GGA-PBEsol run on YSO in Cmce finished: formation enthalpy = -2.73 eV atom⁻¹
vdW-DF run on Mg5SSe4 in Immm (remark: doubtful: it includes the strain energy of another functional's geometry) finished: formation enthalpy = -1.39 eV atom⁻¹
HISS run on Ba1 O6 Rh1 Ta1 in P312 finished: largest local magnetic moment (spin contribution) = 1.215 μB
GGA-PBEsol run on Al4 Ga1 In1 Sb6 in P1, neutral antimony on the aluminum site (site 2 of 4), 24-atom supercell, referenced to the pure elements finished: defect formation enthalpy ΔH_f = 1.51 eV
HSE run on B1 Ca2 Cl1 N2 in Pnma finished: calculated minimum direct band gap = 4.514 eV [experiment: band gap 3.99 eV (powder, diffuse reflectance)]
GGA-PBEsol run on Mg5 S2 Se2 Te1 in Cm finished: formation enthalpy = -1.22 eV atom⁻¹
TM run on Au1 Ca2 Cu1 in P4/mmm finished: density of electronic states g(E) within roughly 0.4 eV on either side of the Fermi level = 0.644 states/eV per atom
r²SCAN run on C4 O3 Zr8 in C2/m finished: a-axis lattice constant = 9.283 angstrom, lattice parameter b = 9.326 angstrom, lattice constant c = 6.561 angstrom
GGA-PBEsol run on F6 Pd1 Tl2 in P3̄m1, (101̄0) surface, thickness t = 10.2 Å finished: VBM depth below vacuum = 6.67 eV
r2SCAN+SOC run on Ag1 Al1 Hf1 Pd1 in F4̄3m finished: density of electronic states g(E) within roughly 0.4 eV on either side of the Fermi level = 0.379 states/eV per atom
rev-vdW-DF2 run on In1 La2 Zn1 in P4/mmm, (1 1 0) surface, thickness t = 5.3 Å (remark: doubtful: the cells may differ in a second way, such as a distortion that only some of them made, so their differences needn't come from the stated change) finished: electron work function = 3.13 eV
GGA-PBEsol run on Fe3 Sn1 in Pm3̄m, (1 1 1) surface, thickness t = 6.5 Å (remark: doubtful) finished: magnetic moment = 1.73 Bohr magnetons per atom